crystal	space group	system	functional	remark	result	measured
Na₃As	P6₃/mmc	-	PET-OMat-S (machine-learned potential)	-	volume 25 Å3/atom	volume = 25.17 Å³/atom (diffraction)
BiSbTe₃	-	2D sheet	PBE+D3	-	ionization potential 5.1 eV	-
Al3N2P	P3m1	-	PET-OMat-S (machine-learned potential)	-	volume 13 Å3/atom	-
corundum-type Ga₂O₃	-	(0001) biaxial strain, ε = -2.4%	r2SCAN	-	volume 9 Å3/atom	unstrained Ga2O3 (C2/m): volume = 10.44 Å³/atom (273 K, diffraction)
WC-type MoC	-	[0001] axis strained uniaxially by +1%	MACE-MPA-0 (machine-learned potential)	without LO-TO splitting	highest optical phonon frequency at Γ 501 1/cm	-
ordered W₀.₅Mo₀.₅O₃	-	2D sheet, +1.5% uniaxial strain along the shortest lattice vector, other dimensions fixed	rev-vdW-DF2	doubtful	ionization potential 8.2 eV	-
cubic KPbCl₃	-	-	PBEsol	-	minimum optical phonon frequency ω_min at the Γ point (imaginary modes negative) -67.73 1/cm	-
ScSbTe₃	P3m1	-	PBE+D3(BJ)	without LO-TO splitting	highest optical phonon frequency at Γ 294 1/cm	-
ordered ScGa₀.₅Al₀.₅O₃	P6̄m2	(101̄0) biaxial strain, ε = +1.5%	PBEsol	-	unit cell dimension c 11.79 Å; mass density 4.328 g/cm3; average nearest-neighbour interatomic distance 1.948 Å; smallest first-neighbour distance of aluminum 1.873 Å; longest Al bond length in the first coordination shell 1.886 Å; lattice strain Δd/d_0 of the (101̄0) planes -1.381 %	-
PbAl2ZrO6	R32	-	PBE	-	mass density 6.892 g/cm3; average nearest-neighbour interatomic distance 1.992 Å; lattice constant a 5.349 Å; unit cell dimension c 13.08 Å; average distance from the Pb site to its 12 nearest neighbors 2.707 Å	-
olivine FePO₄	Pnma	-	rSCAN	not the ground state	largest local spin magnetic moment μ_spin 4.181 μ_B	ordered moment = 4.15 μB (for Fe, at 2 K, by neutron diffraction, on a powder)
TiNbCN	P4/mmm	-	MS2	-	ΔH_f -1.0 eV atom⁻¹	-